Calculated properties

(100)-oriented Al<sub>4</sub>Ti surface (C2/m, no. 12), 7.2 Å slab by DFT (LDA) -> work function φ 4.57 eV
In<sub>3</sub>AlNSb<sub>3</sub> (R3m, no. 160), biaxially strained by +1.2% in the ordered crystal's own (0001) plane by DFT (PBEsol) -> unit cell dimension a 8.587 angstrom, cell parameter along the c axis 10.31 angstrom
BTaO4 (I41/amd), Cd substituting for B, 1 in 6 by DFT (LDA) -> total magnetization of the cell 0.935 Bohr magnetons, largest local spin magnetic moment μ<sub>spin</sub> 0.144 Bohr magnetons
(11-20)-oriented hexagonal delafossite ScCuO<sub>2</sub> surface, 6.4 Å slab by DFT (PBE) -> calculated smallest valence-to-conduction band gap at the same k-point 2.410 eV; vs experiment: bulk ScCuO2 (3-layer polytype, R-3m): optical gap 3.88 eV (powder, UV-vis absorption spectra)
HgMg<sub>3</sub>Cd<sub>4</sub>S<sub>4</sub>Se<sub>4</sub> (P3m1, no. 156) by DFT (PBE) (remark: doubtful: it includes the strain energy of another functional's geometry) -> alloy formation enthalpy from the P3m1 parent compounds CdMgSSe and CdHgSSe 2.569 meV atom⁻¹
In<sub>2</sub>Sc<sub>2</sub>YN<sub>5</sub> (R3m, no. 160), neutral vacancy on the N sublattice (VN) (next to 6 Sc), 30-site supercell by DFT (PBE) -> calculated max. energy gap near E<sub>F</sub> 0.629 eV, calculated energy separation between the highest filled and lowest empty states 0.000 eV
Rh<sub>3</sub>LiNa<sub>2</sub>O<sub>6</sub> (C2/m, no. 12) by DFT (PBE) (remark: doubtful) -> conduction-band effective mass 2.19 m0
NiSnAs2 (R3m), (11-20) surface, 6.0 Å film by DFT (PBE) -> surface energy 0.49 J m-2
WTaS<sub>2</sub>Se<sub>2</sub> (P-6m2, no. 187), Bi-for-Se substitution (BiSe), sublattice concentration 1/8 by r2SCAN+rVV10 (remark: doubtful) -> D(E) averaged from about 0.4 eV below to about 0.4 eV above E<sub>F</sub> 0.432 states/eV per atom
(10-10)-oriented hexagonal close-packed Pb surface, 9.0 Å slab by DFT (LDA) -> surface energy 0.51 J m-2; vs experiment: Pb (Fm-3m): mean surface energy 0.62 J/m² (high temperature, printed temperature unit doubtful)
GaTeCl, Sn-for-Ga substitution (SnGa) in a sheet, sublattice concentration 1/12 by AM05 -> electron affinity (EA) 5.08 eV
Fe<sub>3</sub>Mn<sub>2</sub> (Immm, no. 71) by PET-OMat-S (machine-learned potential) -> G<sub>VRH</sub> 77.82 GPa, VRH-averaged elastic modulus E 199.2 GPa
SiV2MoO10 (P-4), sheet, 2 layers by vdW-DF-C09 -> cleavage energy E<sub>cl</sub> 0.81 J m-2
(11-20)-oriented AlGaCu<sub>2</sub>O<sub>4</sub> surface (P-3m1, no. 164), 7.4 Å slab by r2SCAN+D3(BJ)-ATM -> surface energy 1.50 J m-2
PbSn<sub>3</sub>Te<sub>4</sub> (Pm-3m, no. 221) by DFT (PBE) -> ρ<sub>calc</sub> 6.649 g/cm^3, average distance from each atom to its closest neighbor 3.224 angstrom, unit cell dimension a 6.448 angstrom, average bond length from Sn to its 6 closest atoms 3.224 angstrom, average bond length from Pb to its 6 closest atoms 3.224 angstrom
(110)-oriented zinc-blende HgTe surface, 7.1 Å slab by HSEsol -> calculated smallest valence-to-conduction band gap at the same k-point 1.288 eV; vs experiment: bulk HgTe (F-43m): band gap 0.0 eV (300 K)